Computed values

At the GLLB-SC level, a sheet of W2SSe3 (space group C2/m) (1 layer) shows a computed smallest direct gap of 2.192 eV.
According to GGA-PBEsol, Pb substituting for Cu in delafossite CuRhO2 (space group R-3m) (1 in 7) has a cell parameter a of 3.092 angstrom, a unit-cell parameter c of 17.19 angstrom, an average of the 2 shortest interatomic distances from the doping site of 2.230 angstrom and a ΔV/V (per-atom volumes) of 3.251 %.
At the optB88-vdW level, TiNbN2(001) (space group I41/amd) (film 6.4 angstroms in thickness) shows an electronic density of states near the Fermi level (within about 0.2 eV) of 0.524 states/eV per atom.
According to HSE06@PBE, hexagonal diamond Si has a computed smallest direct gap of 1.687 eV. In the lab, Si (Fd-3m) shows a smallest direct gap of 3.48 eV.
According to r2SCAN meta-GGA, Ge has a Hill shear modulus of 55.31 GPa, a Hill-averaged Young's modulus of 132.2 GPa, an elastic stiffness c11 of 127.0 GPa, an elastic stiffness c12 of 45.04 GPa, an elastic stiffness c44 of 67.61 GPa and a Poisson's ratio (Voigt–Reuss–Hill average) of 0.195. Measurements on it find a shear modulus of 54.8 GPa, a Young's modulus of 132 GPa, a C11 of 126 GPa (cubic, single crystal), a C12 of 48.3 GPa (diamond, 300 K), a C44 of 66.8 GPa (diamond cubic, single crystal, 298 K, n-type, 45 ohm cm) and a Poisson's ratio of 0.28.
At the GGA-PBE level, W shows an electronic density of states near the Fermi level (within about 0.4 eV) of 0.468 states/eV per atom.
At the PET-OMat-S (machine-learned potential) level, TiSnS2Se2 (space group P2/m) (remark: doubtful: it includes the strain energy of another functional's geometry) shows a formation energy from the elements of -0.7 eV per atom.
According to PET-MAD-S 1.6 (machine-learned potential), TiO2 (space group Pnma) has a volume of 16 Å3/atom. As measured, TiO2 (P42/mnm) has a volume of 10.41 Å³/atom (diffraction).
According to PW91, cubic SrF2(111) (space group Fm-3m) (film 13.3 angstroms in thickness) has a surface energy σ of 0.5 J/m2. Measurements on it find a surface energy of 0.42 J/m² (single crystal, (111) face, cleavage).
According to GGA-PBEsol, ordered GeS0.75Se1.25(100) (space group C2) (film 10.2 angstroms in thickness) (remark: doubtful: it includes the strain energy of another functional's geometry) has a surface energy σ of 0.3 J/m2.
At the GGA-PBEsol level, Ba2Bi2O2Se3(010) (space group C2/m) (film 4.2 angstroms in thickness) shows an EA of 2.7 eV.
According to HSE06 hybrid DFT, InScO3(11-20) (space group R3c) (film 10.9 angstroms in thickness) has an EA of 4.2 eV.